DFT results

Ba3ZnSb2O9 in P63/mmc by revPBE+D3 => calculated band gap 2.3 eV
Li<sub>2</sub>SO<sub>4</sub>·H<sub>2</sub>O in P2<sub>1</sub>, single point on the r2SCAN geometry by HSE06 hybrid DFT => calculated band gap 7.7 eV
Nb<sub>3</sub>Se<sub>5</sub>Cl<sub>7</sub> in P2<sub>1</sub>/m by HSE06 hybrid DFT (remark: it relaxed far from the starting structure) => calculated band gap 2.2 eV; vs measured: band gap = 1.49 eV (monoclinic, 300 K)
ZrSiO<sub>4</sub> in I4<sub>1</sub>/amd, single point on the r2SCAN geometry by DD-RSH-CAM with spin-orbit coupling => calculated band gap 8.0 eV; vs measured: band gap = 6.5 eV (body-centred tetragonal, approximate)
orthorhombic HoCoO<sub>3</sub> by BLYP (remark: 4f levels left out) => calculated band gap 0.5 eV
KInS<sub>2</sub> in C2/c by HSEsol => calculated band gap 3.2 eV
cubic TiBr<sub>4</sub> by HSEsol => calculated band gap 4.0 eV
rock-salt RbCl in Fm-3m, on the r2SCAN+rVV10 structure by G0W0@r2SCAN, plus r2SCAN's shift by spin-orbit coupling => calculated band gap 8.3 eV; vs measured: band gap = 8.5 eV (NaCl structure)
calcite CaCO<sub>3</sub> in R-3c by r2SCAN0 => calculated band gap 8.4 eV
BaZnOS in Cmcm by B3LYP => calculated band gap 3.8 eV; vs measured: band gap = 3.9 eV (powder, diffuse reflectance)
CaZn<sub>2</sub>P<sub>2</sub> in P-3m1 by r2SCAN meta-GGA => calculated band gap 1.1 eV
vacancy-ordered double perovskite Rb<sub>2</sub>TeBr<sub>6</sub> by HSEsol => calculated band gap 2.5 eV; vs measured: optical gap = 2.07 eV (powder, UV-visible absorption edge)
smithsonite (ZnCO<sub>3</sub>) in R-3c by PBE0 => calculated band gap 6.6 eV
Pb3O4 in P42/mbc, on the r2SCAN structure by G0W0@PBE => calculated band gap 2.3 eV; vs measured: band gap = 2.14 eV (red lead)
Li<sub>2</sub>ZnSnSe<sub>4</sub> in Pc by r2SCANh => calculated band gap 2.7 eV; vs measured: band gap = 2.0 eV (monoclinic)
ilmenite NiTiO<sub>3</sub>, geometry: r2SCAN+U by r2SCANh => calculated band gap 3.8 eV
rock salt TbN by r2SCAN meta-GGA (remark: 4f levels left out) => calculated band gap 0.3 eV
NaAsS<sub>2</sub> in P2<sub>1</sub>/c, single point on the r2SCAN geometry by an optimally tuned hybrid with spin-orbit coupling => calculated band gap 2.6 eV; vs measured: band gap = 2.23 eV
Li<sub>2</sub>In<sub>2</sub>SiSe<sub>6</sub> in Cc, geometry: r2SCAN-rVV10 by HSE06 hybrid DFT => calculated band gap 2.5 eV; vs measured: optical gap = 2.54 eV (at an unstated temperature)
RbBa<sub>2</sub>P<sub>5</sub>O<sub>15</sub> in Pc, single point on the r2SCAN geometry by G0W0@r2SCAN, plus r2SCAN's shift by spin-orbit coupling => calculated band gap 8.8 eV
K3SmAs2S8 in No. 15, geometry optimized at the r²SCAN+rVV10 level by HISS (remark: 4f levels left out) => calculated band gap 3.2 eV; vs measured: band gap = 2.2 eV (UV/vis/NIR spectroscopy)
Rb2Cu2TiS4 in P42/mcm, on the r2SCAN structure by r2SCAN0 => calculated band gap 3.5 eV; vs measured: band gap = 2.19 eV (optical absorption)
monoclinic CrS by AM05 => calculated band gap 0.0 eV
AlV<sub>4</sub>S<sub>8</sub> in F-43m by SCAN => calculated band gap 0.0 eV